Within r2SCAN+D4, C10H10O2S2 [P-1, triclinic] is found to have an atomic volume of 10 Å^3/atom.
Within r2SCAN+rVV10, Ba2SbI [Fd-3m, cubic] is found to have an atomic volume of 45 Å^3/atom.
Li3P [Fm-3m, cubic] was studied in DFT (r2SCAN), where its atomic volume equals 13 Å^3/atom. Experimentally, Li3P (P63/mmc) has a volume of 14.63 Å³/atom (167 K, diffraction).
Within DFT (PBE), TiVCSe [P-3m1, trigonal] is found to have an atomic volume of 13 Å^3/atom.
Within DFT (r2SCAN), As4S [Cmcm, orthorhombic] is found to have an atomic volume of 28 Å^3/atom.
UCuP2 [I4/mmm, tetragonal] was studied in DFT (PBE), where its atomic volume equals 17 Å^3/atom.
Within DFT (PBE), NaCr2O4 [C2/m, monoclinic] is found to have an atomic volume of 12 Å^3/atom.
Within r2SCAN+U, Na2FeO4 [Fd-3m, cubic] is found to have an atomic volume of 12 Å^3/atom.
ScNiBe [Cmcm, orthorhombic] was studied in DFT (r2SCAN), where its atomic volume equals 13 Å^3/atom.
Within DFT (r2SCAN), Sr2MgZrO5 [Ima2, orthorhombic] is found to have an atomic volume of 15 Å^3/atom.
Within DFT (r2SCAN), FeBe4Si [F-43m, cubic] is found to have an atomic volume of 8 Å^3/atom.
CaCeF6 [Pmma, orthorhombic] (no spin) was studied in DFT (r2SCAN), where its atomic volume equals 13 Å^3/atom.
Within DFT (r2SCAN), MgVReO7 [P21] is found to have an atomic volume of 17 Å^3/atom.
PdCrF6 [P-1, triclinic] was studied in DFT (r2SCAN), where its atomic volume equals 12 Å^3/atom.
Within hybrid DFT (HSE06), Ba2MgBiSb [Pmc21, orthorhombic] is found to have an atomic volume of 44 Å^3/atom.
Within r2SCAN+rVV10, KCuPdSe5 [P21/m, monoclinic] is found to have an atomic volume of 24 Å^3/atom.
Within DFT (r2SCAN), Pb2CdTeO6 [C2/c, monoclinic] is found to have an atomic volume of 14 Å^3/atom.
Within DFT (r2SCAN), VW4C4N [P3m1] is found to have an atomic volume of 10 Å^3/atom.
Within r2SCAN+rVV10, Ba4NI4F [I222, orthorhombic] is found to have an atomic volume of 36 Å^3/atom.
Within DFT (r2SCAN), TiAuIn [F-43m, cubic] is found to have an atomic volume of 21 Å^3/atom.
SrCuF4 [R-3] was studied in DFT (PBE), where its atomic volume equals 17 Å^3/atom. Experimentally, SrCuF4 (I4/mcm) has a volume of 14.16 Å³/atom (diffraction).
RaAl2O4 [I-4, tetragonal] was studied in hybrid DFT (HSE06), where its atomic volume equals 17 Å^3/atom.
Ca2YN2 [R-3m, rhombohedral] was studied in DFT (r2SCAN), where its atomic volume equals 20 Å^3/atom.
Within hybrid DFT (HSE06), Li4SiO4 [P-43n, cubic] is found to have an atomic volume of 9 Å^3/atom.
C2H6O2S [Cmcm] was studied in r2SCAN+D4, where its atomic volume equals 9 Å^3/atom. Experimentally, it has a volume of 9.22 Å³/atom (4 K, diffraction).
Au3IBr [Cmcm] was studied in r2SCAN+D4, where its atomic volume equals 28 Å^3/atom.
KTcO(PO4) [C2/c] was studied in hybrid DFT (HSE06), where its atomic volume equals 12 Å^3/atom.
Zr3NiPd2Al3 [P-62m, hexagonal] was studied in DFT (r2SCAN), where its atomic volume equals 17 Å^3/atom.
Within DFT (r2SCAN), CaAl2Se4 [P4/nbm, tetragonal] is found to have an atomic volume of 25 Å^3/atom.
Within DFT (r2SCAN), BaCa2F6 [I4/mmm, tetragonal] is found to have an atomic volume of 15 Å^3/atom.
ZnSe was studied in DFT (r2SCAN), where its atomic volume equals 23 Å^3/atom. Experiment gives it a volume of 22.76 Å³/atom (diffraction).
Within r2SCAN+rVV10, Rb2SbBrCl4 [P1, triclinic] is found to have an atomic volume of 32 Å^3/atom.